Calculated properties

Au2SiS3 in Cmc21 by r²SCAN+rVV10 (remark: has imaginary modes; without LO-TO splitting) → highest zone-center phonon 543 cm⁻¹
barium beryllium phosphide Ba2BeP2 in Ibam by r²SCAN+rVV10 (remark: without LO-TO splitting) → highest zone-center phonon 442 cm⁻¹
magnesium hafnium oxide Mg2HfO4 in C2/m by r²SCAN (remark: without LO-TO splitting) → highest zone-center phonon 735 cm⁻¹
K2AlF5·H2O in Cmcm by r²SCAN (remark: without LO-TO splitting) → highest zone-center phonon 3620 cm⁻¹
iron niobium oxide FeNbO4 in C2/m by r²SCAN+U (remark: without LO-TO splitting) → highest zone-center phonon 874 cm⁻¹; vs measured: FeNbO4 (monoclinic, ordered wolframite type, P2/c): highest zone-centre phonon = 818 cm⁻¹ (powder, Raman)
calcium lanthanum copper sulfide CaLa4Cu6S10 in P-1 by r²SCAN (remark: without LO-TO splitting) → highest zone-center phonon 331 cm⁻¹
calcium iridium germanide Ca3Ir4Ge4 in I-43m by r²SCAN (remark: without LO-TO splitting) → highest zone-center phonon 308 cm⁻¹
intermetallic Tm6Zn23 in Fm-3m by r²SCAN (remark: without LO-TO splitting) → highest zone-center phonon 240 cm⁻¹
orthorhombic PbCsBr3 in Pnma by r²SCAN+rVV10 (remark: without LO-TO splitting) → highest zone-center phonon 151 cm⁻¹
Mo3Te4Se2 in P3m1 by r²SCAN+rVV10 (remark: without LO-TO splitting) → highest zone-center phonon 337 cm⁻¹
PbTeO3 in P41 by r²SCAN (remark: without LO-TO splitting) → highest zone-center phonon 746 cm⁻¹
MgHgCd2Se4 in I-42m by r²SCAN+rVV10 (remark: without LO-TO splitting) → highest zone-center phonon 289 cm⁻¹
NaMo2P3O12 in C2 by r²SCAN+U (remark: without LO-TO splitting) → highest zone-center phonon 1203 cm⁻¹
D019 Ir3W by r²SCAN (remark: without LO-TO splitting) → highest zone-center phonon 198 cm⁻¹
Cr2Sr2OSe2F2 in I4/mmm by r²SCAN (remark: has imaginary modes; without LO-TO splitting) → highest zone-center phonon 464 cm⁻¹
Sc2GeS4 in Pnma by r²SCAN (remark: without LO-TO splitting) → highest zone-center phonon 376 cm⁻¹
Sm(SeO3)Cl in Pnma by r²SCAN (remark: without LO-TO splitting) → highest zone-center phonon 872 cm⁻¹
Cu3YPb2Sr2O8 in Pmna by r²SCAN (remark: has imaginary modes; without LO-TO splitting) → highest zone-center phonon 641 cm⁻¹
matlockite-type SmOCl by r²SCAN (remark: without LO-TO splitting) → highest zone-center phonon 500 cm⁻¹
HgAgSbSe2 in P21/m by r²SCAN+rVV10 (remark: has imaginary modes; without LO-TO splitting) → highest zone-center phonon 218 cm⁻¹
BaVP2O8 in C2/m by r²SCAN+U (remark: without LO-TO splitting) → highest zone-center phonon 1168 cm⁻¹
lanthanum iron aluminum oxide La2FeAlO6 in R-3 by r²SCAN+U (remark: without LO-TO splitting) → highest zone-center phonon 733 cm⁻¹
antifluorite Li2Se by r²SCAN (remark: without LO-TO splitting) → highest zone-center phonon 350 cm⁻¹
Gd2GeB2O8 in Pbcn by r²SCAN (remark: without LO-TO splitting) → highest zone-center phonon 1146 cm⁻¹